Benchmark for lacunar spinel V4GeSe8 (F-43m)

Density: calculated: DFT (PBEsol) 5.966 g/cm³ | experiment: 5.787 g/cm³ (cubic, calculated from X-ray cell)
Lattice constant a: calculated: DFT (PBEsol) 10.04 Å | experiment: 10.159 Å (300 K, X-ray powder diffraction); 10.139 Å (cubic)